Simulation summary

Compound & Symmetry & Theory & Remark & Computed band gap E_g [eV] & observed \\
\hline
GeTe3Zr & C2/m, #12 & hybrid DFT (HSE06) & - & 0.00 & - \\
Zn(C4H6N2)(HPO3) & P212121, #19 & hybrid DFT (HSE06) & - & 6.04 & - \\
stannite CdCu2GeTe4 & - & DFT (r2SCAN) & without spin-orbit coupling & 0.15 & - \\
FeMn2O12P3 & Pm, #6 & r2SCAN+U & - & 1.13 & - \\
La4N4OSr & I4/m, #87 & hybrid DFT (HSE06) & - & 1.38 & - \\
In2GeSe4 & I222 & hybrid DFT (HSE06) & - & 1.57 & - \\
MgAlH5 & C2221 & hybrid DFT (HSE06) & - & 4.39 & - \\
cubic Br3CsSn & - & hybrid DFT (HSE06) & - & 0.68 & - \\
AsSeZr & C2/m, #12 & hybrid DFT (HSE06) & - & 0.00 & - \\
sapphire (Al2O3) & - & rev-vdW-DF2 & - & 6.07 & band gap = 8.7 eV (α, single crystal) \\
AuBiO2 & C2/c, #15 & G0W0 with spin-orbit coupling & - & 2.24 & - \\
SeSnTh & P4/nmm, #129 & r2SCAN+rVV10 & - & 0.00 & - \\
BaH2O4Sn2 & P21/m, #11 & hybrid DFT (HSE06) & - & 2.65 & - \\
SrZrO3 & Pnma & DFT (r2SCAN) & - & 4.28 & - \\
scheelite-type CaMoO4 & I41/a, #88 & DD-RSH-CAM with spin-orbit coupling & - & 6.42 & band gap = 3.87 eV (powder, optical band gap) \\
SnICl & Pnma & hybrid DFT (HSE06) & - & 3.15 & - \\